DFT results

La2FeRuSi4 (No. 38) | r2SCAN | volume: 18.8 Å³/atom
CrNiAs2 (No. 58) | r2SCAN | field gradient Vzz (Cr): 2.00 ×10²¹ V/m² | field gradient's asymmetry (Cr): 0.53 | quadrupole coupling size (Cr): 7.25 MHz | highest NQR line (Cr): 3.79 MHz | field gradient Vzz (Ni): 1.89 ×10²¹ V/m² | field gradient's asymmetry (Ni): 0.35
RbCuFe2Cl8 (No. 12) | r²SCAN+U+rVV10 | quadrupole coupling size (Cu): 8.13 MHz | highest NQR line (Cu): 4.21 MHz | field gradient Vzz (Fe): -2.39 ×10²¹ V/m² | field gradient's asymmetry (Fe): 0.27
ScSe2 (No. 12) | r2SCAN | mean Bader charge (Sc): 1.80 e | mean Bader charge (Se): -0.90 e
Mn2Am2O7 (No. 227) | r²SCAN+U | states at Fermi level with spin-orbit coupling: 0.41 per eV per atom
KFeUSe3 (No. 63) | r²SCAN+rVV10 | energy of formation: -1.25 eV/atom
CaAu2Si2 (No. 139) | r2SCAN | volume: 18.9 Å³/atom; vs experimental value: volume = 18.70 Å³/atom (diffraction)
Hf6MoPt (No. 139) | r2SCAN | resistivity times mean free path along worst axis: 20.8 ×10⁻¹⁶ Ω m²
TlCu2MnS4 (No. 121) | r2SCAN | colour CIELAB (L*): 57 | colour CIELAB (a*): 0.00 | colour CIELAB (b*): -2 | colour CIELAB (C*): 2
Y2CoAlO6 (No. 14) | r²SCAN+U | electrons per atom (filled shells, Y 4d): 1.2 | band centre from the valence band top (filled shells, Y 4d): -3.09 eV | electrons per atom (filled shells, Co 3d): 7.1 | band centre from the valence band top (filled shells, Co 3d): -2.15 eV | electrons per atom (filled shells, Al 3p): 0.6 | band centre from the valence band top (filled shells, Al 3p): -4.21 eV
NbBr2Cl2 (Immm) | r²SCAN+rVV10 shifted to the HSE06 gap | theoretical onset above band gap: 0.51 eV | onset of direct absorption at 10 per μm: 3.39 eV | direct absorption at 589 nm: 0.56 per μm | efficiency of an ideal solar cell 0.5 μm thick by direct absorption: 11.6 %
TlBi3O4Br2 (No. 38) | HSE06 | theoretical band gap: 2.34 eV
ordered Sr0.5Ca0.5Se (No. 166) | r²SCAN+rVV10 shifted to the HSE06 gap | onset of direct absorption at 1 per μm: 3.82 eV | theoretical onset above band gap: 0.84 eV | onset of direct absorption at 10 per μm: 3.93 eV | direct absorption at 589 nm: 0.00 per μm | efficiency of an ideal solar cell 0.5 μm thick by direct absorption: 0.2 %
La4MgAg (No. 123) | r2SCAN | log moment slope with log volume: 1.34 | hydrostatic bulk modulus: 31.6 GPa
Eu2Zn(BO3)2 (No. 12) | r2SCAN | energy above hull: 73 meV/atom | cohesive energy: 5.92 eV/atom | density: 6.46 g/cm³
PdInGe (No. 216) | r2SCAN | wavelength (dip in reflectance): 680 nm | reflectance (dip in reflectance): 51 %